r2SCAN run on Ga₃AlN₄ (#156), under 10 GPa finished: computed minimum vertical band gap = 3.317 eV [experiment: Ga3AlN4 (alloy, P63mc): band gap = 3.95 eV (film, 106 nm, 300 K, spectroscopic ellipsometry)]
PBE run on gallium monoselenide, two-dimensional crystal, uniaxial strain of +3% in the sheet plane, transverse to the shortest primitive vector, no Poisson relaxation finished: lowest ω_opt(Γ) (< 0 if imaginary) = 53.49 cm^-1
PBE run on Be₂Si (#225) finished: N(E) within ~0.2 eV of EF = 0.138 states/eV per atom
PBE run on vanadium(IV) oxide(R) finished: net magnetic moment μ = 0.3 μB per atom
HSE06@PBE run on Ge₃Si₃N₈ (#166), +2.4% [0001] uniaxial strain, lateral dimensions fixed finished: computed E_gap = 3.6 eV
PBEsol run on LaNiLi (#189), under uniaxial strain of -2.4% in the [0001] direction finished: computed E_gap = 0.0 eV
GLLB-SC run on GeSi₅C₆ (#156) finished: direction-averaged hole mass mh (harmonic mean) = 0.555 m_e
LDA run on CaZnO2 (P3m1) finished: lowest ω_opt(Γ) (< 0 if imaginary) = 103.7 cm^-1, mean high-frequency relative permittivity = 4.174, long-wavelength index of refraction (isotropic average) = 2.043
PBEsol run on CoAg₂Cu (#40), under uniaxial strain of +2% in the [010] direction finished: atomic volume = 14 Å3/atom
PET-MAD-S 1.6 (machine-learned potential) run on Rb6AuCuO2 (P-6m2), +3.6% biaxial strain in the (0001) plane finished: energy relative to the unstrained structure = 5.338 meV per atom, average in-plane stress (tensile positive) = 0.628 GPa
MACE-MPA-0 (machine-learned potential) run on Al3P2As (Cm) (remark: without LO-TO splitting) finished: highest phonon wavenumber at q = 0 (without LO–TO splitting) = 419 cm^-1
PBE run on La2Ag4PbGa (R-3m) finished: atomic volume = 24 Å3/atom